Computed values

## hcp copper (P6₃/mmc, No. 194), under biaxial strain of +4.5% in the (0001) plane
DFT-PBEsol results
remark: without LO-TO splitting
highest optical phonon frequency at Γ: 261 cm⁻¹

## YNbN2 (P3m1), P3m1 order with 12% unlike pairs
v2-sregTM results
average DOS within approximately ±0.4 eV of the Fermi level: 0.316 states/eV per atom

## C₃Si₂Zr₅ (R3̄m, No. 166)
DFT-HSE06 results
computed energy gap: 0.00 eV

## Hg₆S₅Te (R3, No. 146)
PET-OMat-S (machine-learned potential) results
lowest optical phonon frequency at Γ (imaginary shown as negative): 20.09 cm⁻¹

## BePb₅S₃Se₃ (P3m1, No. 156)
SCAN results
computed energy gap: 0.80 eV

## Hf₂N₄VZr (Pmmm, No. 47), at 3 GPa
DFT-HSE06 results
computed energy gap: 0.00 eV

## 3R-molybdenum(IV) selenide (R3m, No. 160), uniaxial ε_[0001] = +2%, ε⊥ = 0
PET-OMat-S+D3(BJ) (machine-learned potential) results
strain energy: 1.180 meV atom⁻¹
σ_uniaxial (tensile > 0): 0.941 GPa

## Al₂As₆GaIn₃ (C222, No. 21)
SevenNet-l3i5 (machine-learned potential) results
mean atomic volume: 26.6 Å³ per atom

## TiPt4Cu (F-43m)
DFT-PBEsol results
average DOS within approximately ±0.2 eV of the Fermi level: 0.566 states/eV per atom
G_VRH: 87.27 GPa
VRH Young's modulus: 231.3 GPa
elastic tensor component C11: 298.1 GPa
elastic tensor component C12: 182.2 GPa
elastic tensor component C44: 114.8 GPa

## CrO₄Sc (I4₁/amd, No. 141), ISPIN = 1
OFR2 results
remark: doubtful: it includes the strain energy of another functional's geometry
E − E(FM start): 267.2 meV per Cr atom

## C6H9N3Te2 (P21)
rVV10 results
mean atomic volume: 13.0 Å³ per atom

## CsCu2Br3 (Cmcm)
rSCAN results
computed energy gap: 2.25 eV
expt.: optical gap 3.89 eV (powder, photoluminescence excitation peak at room temperature)

## InNbO4 (C2/c)
DFT-PBEsol results
computed energy gap: 2.37 eV

## YSn2 (P6/mmm)
DFT-HSE06 results
remark: doubtful: it includes the strain energy of another functional's geometry
formation energy from the elements: -0.38 eV per atom
expt.: YSn2 (Cmcm): formation enthalpy -194.5 kJ/mol (direct isoperibol calorimetry)

## Nb₃Pd₄Si₄ (Immm, No. 71)
DFT-PBEsol results
Debye temperature from elastic constants: 402.8 K

## ordered KInAs₀.₇₅P₀.₂₅ (P1, No. 1)
DFT (LDA) results
remark: doubtful: it includes the strain energy of another functional's geometry
formation energy from the elements: -0.43 eV per atom

## niobium gallium carbide (Nb₂GaC) (R3̄m, No. 166)
HSE12s results
bulk elastic modulus: 179 GPa

## C₁₇H₁₅NO₄ (P1, No. 1)
rVV10 results
remark: doubtful
average electron effective mass: 5.23 m_e

## Co₂CrGe Heusler alloy
DFT-PBEsol results
lattice parameter a: 5.658 Å
calculated density: 8.892 g/cm3
average nearest-neighbor distance: 2.450 Å
shortest Co–neighbor distance in the first coordination shell: 2.450 Å
longest Co bond length in the first coordination shell: 2.450 Å

## Cu₄La₃Pd₄ (Immm, No. 71), +1% [100] uniaxial strain
SevenNet-0 (machine-learned potential) results
mean atomic volume: 19.8 Å³ per atom

## Al₃HfNiPt₂Zr₂ (Amm2, No. 38)
DFT-HSE06 results
computed energy gap: 0.00 eV

## TiCo7 (P-6m2)
DFT-PBEsol results
remark: doubtful
average DOS within approximately ±0.2 eV of the Fermi level: 1.095 states/eV per atom
spin polarisation of the electronic states near the Fermi level: -53.59 %
largest local spin magnetic moment μ_spin: 1.452 Bohr magnetons

## Fe₂Mn₂Pt₃ (Imm2, No. 44)
DFT-PBEsol results
remark: doubtful
formation energy from the elements: -0.05 eV per atom

## K₂LiP (Cmcm, No. 63)
WC results
mean atomic volume: 28.1 Å³ per atom

## ordered Hf₀.₅Zr₀.₅Mo₂O₈ (C2, No. 5), under biaxial strain of -0.5% in the (001) plane
vdW-DF2 results
computed energy gap: 2.95 eV

## NbTa₆W₅ (Immm, No. 71), (001) plane strained biaxially by -1.5%, remaining dimensions unchanged
N12 results
average DOS within approximately ±0.4 eV of the Fermi level: 0.849 states/eV per atom

## C₂₂H₁₆N₂ (P2₁/c, No. 14), at 2 GPa
HSE06+D3 results
lattice parameter a: 8.937 Å
unit-cell edge length b: 7.038 Å
unit cell dimension c: 11.41 Å
calculated density: 1.432 g/cm3
average nearest-neighbor distance: 1.147 Å
shortest N–neighbor distance in the first coordination shell: 1.322 Å
expt.: C22H16N2 (P21/c): a = 9.059, b = 7.515, c = 12.102 Å (single crystal, 120 K, single-crystal X-ray diffraction, on the paper's own axes)

## C₄CoFeMn₂ (I4̄, No. 82), lattice parameters set to Mn₂FeCoN₄ values
BEEF-vdW results
computed energy gap: 0.00 eV

## AgAuTi₂ (I4/mmm, No. 139)
RPA@r2SCAN results
total energy with respect to the Pmma structure: 134.3 meV atom⁻¹

## AlCr₂Mn₃ (P4/mmm, No. 123)
rMS-RPBEl results
average DOS within approximately ±0.2 eV of the Fermi level: 0.479 states/eV per atom

## Co₂Ge₂Ni (P4/mbm, No. 127), at 20 GPa
SG4 results
mean atomic volume: 10.9 Å³ per atom

## InMg₅Ni (P4/mmm, No. 123), under biaxial strain of -1.5% in the (001) plane
PBEsol+DMFT results
largest persistent d-electron local moment in the paramagnet: 0.000 Bohr magnetons
maximum instantaneous local moment of a d shell: 0.768 Bohr magnetons
quasiparticle mass enhancement 1/Z: 1.023